We ran HSE06 on an atomically thin sheet of ilmenite-type SnTiO₃ [#148] (1-layer) and found that its calculated band gap is 3.31 eV. Experimentally, bulk SnTiO3 (R-3) has a band gap of 1.82 eV (powder, diffuse reflectance).
We ran HSE06 on Ta3Nb2Fe [Cmmm] and found that its calculated band gap is 0.00 eV.
When the (112̄0) surface of zinc monoxide (ZnO) [#160] (thickness t = 8.1 Å) is calculated with HSE06, the calculated band gap is 2.90 eV. In the lab, bulk ZnO (phase not stated) shows a band gap of 3.2 eV (near room temperature).
We ran HISS+SOC on a Cs₂ThI₆(101̄0) slab [#164] (thickness t = 21.7 Å) and found that its calculated band gap is 4.24 eV.
We ran PBEsol on CoCuAu2In2 [C2/m] and found that its calculated band gap is 0.00 eV.
We ran HSE06 on an α-iron disilicide(110) slab (thickness t = 5.7 Å) and found that its calculated band gap is 0.00 eV. Experimentally, bulk FeSi2 (β, Cmce) has a band gap of 0.85 eV (direct, approximate).
We ran PBEsol on RhSn₂ [#225] and found that its calculated band gap is 0.00 eV. In experiments on RhSn2 (C16, I4/mcm), the band gap is 0 eV (a metal, no gap).
When a Mn₂Ge(101̄0) slab [#194] (thickness t = 3.6 Å) is calculated with HSE06, the calculated band gap is 0.00 eV.
We ran HSE06+D3 on silicon monophosphide (SiP) [#166] and found that its calculated band gap is 1.26 eV. Experimentally, SiP (Cmc21) has a band gap of 1.71 eV.
We ran r2SCAN on TaMoNb4W10 [Amm2] and found that its calculated band gap is 0.00 eV.
When ZrCoSi3 [Cmmm] is calculated with PBEsol+SOC, the calculated band gap is 0.00 eV.
When Mn5Fe7Co2Ge2 [Pm] is calculated with HSE06, the calculated band gap is 0.00 eV.
When a SrAg₂Bi₂(100) slab [#129] (thickness t = 7.1 Å) is calculated with LDA, the calculated band gap is 0.00 eV.
When a Pb₂CdSe₃(101̄0) slab [#164] (thickness t = 14.6 Å) is calculated with HSE12, the calculated band gap is 1.66 eV.
When Zr₄Pd₄In₂BiSb [#82] is calculated with PBE0, the calculated band gap is 1.23 eV.
When LaAuGa2 [Cmcm] is calculated with PBEsol, the calculated band gap is 0.00 eV.
We ran MS1 on MnNi3Te3Se [R3m] and found that its calculated band gap is 0.00 eV.
When a HfNiSi₃(010) slab [#65] (thickness t = 10.1 Å) is calculated with HISS, the calculated band gap is 0.00 eV.
When an YbZnPb(101̄0) slab [#186] (thickness t = 12.2 Å) is calculated with r2SCAN, the calculated band gap is 0.00 eV.
We ran HSE06 on Hf₄AuS₈ [#216] and found that its calculated band gap is 0.00 eV.
When CuAg3Sb4 [Cm] is calculated with r2SCAN, the calculated band gap is 0.00 eV.
We ran PBEsol on a TiCo₅(100) slab [#65] (thickness t = 7.0 Å) (remark: doubtful) and found that its calculated band gap is 0.00 eV.
We ran N12 on a Ti₄Rh₅Al(101) slab [#123] (thickness t = 11.5 Å) and found that its calculated band gap is 0.00 eV.
When Al₃AsP₂ [#9] is calculated with GW (G₀W₀@PBE), the calculated band gap is 2.17 eV.